formula & space group & theory & result & lab value \\
\hline
Gd3InN & Pm-3m & r²SCAN & saturation magnetisation μ_0M_s 2.20 T; spin polarization at the Fermi level 55 % & - \\
CoPd$_{12}$Cu$_3$ & P4/mmm & r²SCAN & saturation magnetisation μ_0M_s 0.22 T; spin polarization at the Fermi level -25 % & - \\
PaSnCl6 & R-3 & r2SCAN+rVV10 & saturation magnetisation μ_0M_s 0.049 T & - \\
Sc4CoAu3 & P4/mmm & r²SCAN & saturation magnetisation μ_0M_s 0.059 T; spin polarization at the Fermi level 18 % & - \\
NbRu & P4/mmm & r²SCAN & saturation magnetisation μ_0M_s 0.15 T; spin polarization at the Fermi level 34 % & - \\
Cs$_2$Ni$_3$F$_8$ & C2/m & r2SCAN+U & saturation magnetisation μ_0M_s 0.10 T & - \\
Li4AmSb2 & R-3m & r²SCAN & saturation magnetisation μ_0M_s 0.52 T; spin polarization at the Fermi level 100 % & - \\
YPuI$_6$ & C2 & r2SCAN+rVV10 & saturation magnetisation μ_0M_s 0.17 T & - \\
CuClF$_2$ & P-1 & r2SCAN+rVV10 & saturation magnetisation μ_0M_s 0.18 T & - \\
VCrMn$_2$ & Fm-3m & r²SCAN & saturation magnetisation μ_0M_s 0.21 T; spin polarization at the Fermi level 99 % & - \\
monoclinic Cr$_5$Te$_8$ & - & r2SCAN+rVV10 & saturation magnetisation μ_0M_s 0.51 T; spin polarization at the Fermi level 51 % & CrTe1.6 (alloy, C2/m): saturation moment per atom 0.9231 μB (saturation magnetization) \\
Li$_3$CeY$_2$Se$_6$ & C2/m & r²SCAN & saturation magnetisation μ_0M_s 0.041 T & - \\
Y8FeGa2 & C2/m & r²SCAN & saturation magnetisation μ_0M_s 0.077 T; spin polarization at the Fermi level -8 % & - \\
Na6IrO6(O2) & P-1 & r²SCAN & saturation magnetisation μ_0M_s 0.064 T; spin polarization at the Fermi level 100 % & - \\
EuCl$_4$ & C2/m & r2SCAN+rVV10 & saturation magnetisation μ_0M_s 0.44 T; spin polarization at the Fermi level 97 % & - \\
Cr$_4$GaC$_2$As & P-6m2 & r²SCAN & saturation magnetisation μ_0M_s 0.009 T; spin polarization at the Fermi level 70 % & - \\